Task: estimate the PET-MAD-S 1.6 (machine-learned potential) result for NbTi2Mo in Fm-3m.
Answer: formation energy from the elements 0.0 eV/atom

Q: What does DFT-HSE06 give for LaCoSi$_{3}$ in I4mm?
A: The calculated band gap is 0.0 eV.

Task: estimate the revTPSS result for L10 VIr in P4/mmm (-0.5% biaxial strain in the (100) plane).
Answer: calculated band gap 0.0 eV

Task: estimate the DFT-r2SCAN result for HfZr2PtS8 in C2/m.
Answer: lowest zone-center optical phonon frequency (negative if imaginary) -83.82 cm^-1

Task: estimate the r2SCAN+D3(BJ)-ATM result for CuAu-ordered CuInTe$_{2}$.
Answer: formation energy from the elements -0.3 eV/atom
When CuInTe2 (I-42d) is measured, the formation enthalpy is -107.1 kJ/mol.

Q: What does DFT-PBEsol give for MgAuO2 in C2/m?
A: The formation energy from the elements is -1.2 eV/atom.

Task: estimate the PBEsol+SOC result for ZrPtSn in P-62m.
Answer: calculated band gap 0.0 eV

Task: estimate the DFT-HSE06 result for RbKLiTiOF$_{5}$ in Imm2.
Answer: average volume per atom 14 Å³ per atom

Q: What does MACE-MPA-0+D3(BJ) (machine-learned potential) give for CdHgZn$_{5}$O$_{7}$ in R3m?
A: The K$_{0}$ is 115 GPa.

Task: estimate the DFT-r2SCAN result for TiIrRhPt in Pmmm (remark: doubtful).
Answer: E$_{mix}$ (ref. TiIrPt$_{2}$ and TiIrRh$_{2}$, both P4/mmm) -42.88 meV/atom

Q: What does DFT-PBEsol give for PbTe in P6$_{3}$/mmc?
A: The K$_{0}$ is 43 GPa.
Measurements on PbTe (rock salt, Fm-3m) find a bulk modulus of 45.6 GPa (0 K, ultrasonic wave velocity in single crystal).

Q: What does PET-OMat-S (machine-learned potential) give for ordered SrSe$_{0.25}$S$_{0.75}$ in Cmmm?
A: The Voigt–Reuss–Hill shear modulus is 30.45 GPa, the isotropic Young's modulus in the Voigt–Reuss–Hill (VRH) scheme is 74.29 GPa, the maximum zone-centre phonon frequency ω$_{max}$ of the modelled cell is 224.7 cm^-1, the ν$_{H}$ is 0.220, the aggregate compressional wave velocity V$_{P}$ is 4.724 km/s and the transverse elastic wave velocity in the polycrystal is 2.831 km/s.